| Formula | Symmetry | Method | Result | expt. |
|---|---|---|---|---|
| beta-CuNa2P2O7 | - | r²SCAN+U | magnetization M 0.00 Bohr magnetons per atom | - |
| CdBaS2 | Pnma | r²SCAN+rVV10 | cell volume per atom 26.3 Å³ per atom | volume = 26.38 Å³/atom (diffraction) |
| FeMnY2O6 | P2_1/c | DFT-r2SCAN | heat of formation -2.92 eV per atom | - |
| Ti2CuSi4 | Cmcm | DFT-r2SCAN | bulk modulus K 139 GPa | - |
| GaBeCuSe3 | Cm | DFT-r2SCAN | calculated band gap 1.03 eV | - |
| (210)-oriented GaCaAs surface | Pnma | DFT-r2SCAN | WF 3.56 eV | - |
| Au3BaGe | P4/nmm | DFT-r2SCAN | cell volume per atom 23.5 Å³ per atom | - |
| AgK2As | Cmcm | DFT-HSE06 | heat of formation -0.44 eV per atom | - |
| Mn2Sn3O8 | C2/m | DFT-HSE06 | calculated band gap 2.32 eV | - |
| GaBaH5 | Pmn2_1 | DFT-r2SCAN | calculated band gap 3.59 eV | - |
| SeF6 | R-3 | DFT-HSE06 | calculated band gap 7.05 eV | - |
| chalcopyrite ZnGeN2 | - | DFT-r2SCAN | crystallographic density Dx 6.06 g/cm3; signed distance to the hull of all other phases (positive above) 6 meV/atom; atomisation energy per atom 4.04 eV per atom | - |
| cubic perovskite FeSrO3 | Pm-3m | PBEsol+DMFT at 600 K, paramagnetic | instantaneous local moment from dynamical mean-field theory 3.884 Bohr magnetons; local magnetic moment at long times in dynamical mean-field theory 3.72 Bohr magnetons; energy gap from paramagnetic DMFT 0.0 eV | FeSrO3 (Pm-3m): band gap = 0.0 eV (film, ellipsometry) |
| Al3Mg9Ca | C2/m | DFT-r2SCAN | crystallographic density Dx 1.97 g/cm3; signed distance to the hull of all other phases (positive above) 34 meV/atom; atomisation energy per atom 2.23 eV per atom; density of states at the Fermi level 0.40 per eV per atom | - |
| chalcopyrite GaAgSe2 | I-42d | the RPA on the bulk modulus (on r²SCAN's orbitals) | bulk modulus in the random-phase approximation 60 GPa | bulk modulus = 65 GPa (chalcopyrite) |
| IrGe | Pnma | DFT-PBEsol | crystallographic density Dx 14.26 g/cm3; signed distance to the hull of all other phases (positive above) -5 meV/atom; density of states at the Fermi level 0.56 per eV per atom | - |